Calculated properties

We ran r2SCAN meta-GGA on CoH (Fm-3m) and found that its largest atomic moment is 1.55 μB, its magnetisation is 0.00 T and its lead of parallel spins over the best other order is -38 meV per magnetic atom. Experimentally, CoH (Fm-3m) has an ordered moment of 1.3 μB (powder, for Co).
When Zn2GeS4 (I-42m, No. 121) (temperature: 300) is calculated with Boltzmann equation in the hybrid HSE06, the mean lattice thermal conductivity at 300 K by the Boltzmann equation in HSE06 is 12.68 W/(m K), the lattice thermal conductivity in its worst direction at 300 K by the Boltzmann equation in HSE06 is 10.49 W/(m K), the ratio of the best direction's lattice thermal conductivity to the worst's at 300 K by the Boltzmann equation in HSE06 is 1.62, the mean width of the phonons, as a share of their frequency, at 300 K by the Boltzmann equation in HSE06 is 1.46 % and the share of the lattice thermal conductivity that is tunnelling between modes at 300 K by the Boltzmann equation in HSE06 is 0.65 %.